DFT results

ordered Hf0.5Ti0.5B2 (space group P6/mmm), uniaxial [0001] strain of +1.2% / GGA-PBEsol (remark: without LO-TO splitting) / maximum zone-center phonon frequency (no LO-TO splitting) 874 cm-1
RuIr (space group P-6m2), -1.2% biaxial strain in the (0001) plane / GGA-PBE / softest optical mode frequency at q = 0 (negative if unstable) 156.8 cm-1
rock-salt strontium monoxide (space group Fm-3m) / rigid-ion Morse (force field) / cell volume per atom 17.0 Å^3/atom; vs experiment: volume 17.01 Å³/atom (diffraction)
ordered Sn0.5Si0.5O2 (space group Cmmm), pressurized to 4 GPa / GGA-PBE / maximum first-shell Sn–neighbour separation r_max 2.085 Å / ΔV/V -1.736 %